Li2RhGa (F-43m): calculated and measured properties

Lattice constant a: calculated: r2SCAN 5.937 Å; PBEsol 5.917 Å; PBE 6.015 Å | expt.: 6.032 Å (diffraction)
Volume: calculated: PBEsol 12.95 Å³/atom; HISS 13.04 Å³/atom; PBE 13.46 Å³/atom; PET-OMat-S (machine-learned potential) 13.49 Å³/atom; vdW-DF-cx 13.43 Å³/atom; MACE-MPA-0 (machine-learned potential) 13.55 Å³/atom; LDA 12.52 Å³/atom; HSE06 13.12 Å³/atom; HSE12s 13.05 Å³/atom; rev-vdW-DF2 13.38 Å³/atom; PET-OMAD-S (machine-learned potential) 12.9 Å³/atom; PET-MAD-S 1.6 (machine-learned potential) 13.08 Å³/atom; SCAN+rVV10 12.81 Å³/atom; r2SCAN 13.11 Å³/atom | expt.: 13.72 Å³/atom (diffraction)